DFT results

Formula & Space group & Method & Volume per atom [Å³ per atom] & experiment \\
\hline
CuScTe$_{2}$ & P2$_{1}$/m, no. 11 & hybrid DFT (HSE06) & 26.4 & - \\
LiAgSb & F-43m & DFT (r2SCAN) & 21.6 & - \\
CaMn$_{2}$As$_{2}$ & I4/mmm, no. 139 & DFT (r2SCAN) & 20.4 & - \\
antiperovskite Tb$_{3}$InN & - & DFT (r2SCAN) & 22.4 & volume = 22.29 Å³/atom (diffraction) \\
Lu$_{4}$Ni$_{2}$C$_{4}$N & Pmm2, no. 25 & r²SCAN+rVV10 & 12.6 & - \\
HfTcSb & Pnma, no. 62 & DFT (r2SCAN) & 19.3 & - \\
CaTc$_{4}$P$_{2}$ & Cmmm, no. 65 & DFT (r2SCAN) & 15.8 & - \\
SrCa$_{2}$Mg$_{6}$N$_{6}$ & P-31m, no. 162 & DFT (r2SCAN) & 13.5 & - \\
ScBeSi$_{2}$ & I4/mmm, no. 139 & DFT (PBEsol) & 14.2 & - \\
K$_{2}$PdAs$_{2}$ & Cmcm, no. 63 & r²SCAN+rVV10 & 27.4 & - \\
Li$_{3}$Pb & Fm-3m, no. 225 & DFT (r2SCAN) & 18.5 & volume = 18.69 Å³/atom (diffraction) \\
SiAsCl & Pmn21 & rev-vdW-DF2 & 24.2 & - \\
PbSiF6 & R-3m & DFT (r2SCAN) & 12.1 & - \\
rock-salt SnS & - & vdW-DF3-opt2 & 24.5 & volume = 24.39 Å³/atom (diffraction) \\
BaMo2N4 & Pmn21 & DFT (r2SCAN) & 19.7 & - \\
Tl$_{3}$InCl$_{4}$ & R-3m, no. 166 & r²SCAN+rVV10 & 27.2 & - \\